Benchmark for C4H7CuNO5 (P21/c)

Volume. Calculations give 9 Å³/atom with r2SCAN+rVV10. In the lab it is 9.64 Å³/atom (223 K, diffraction).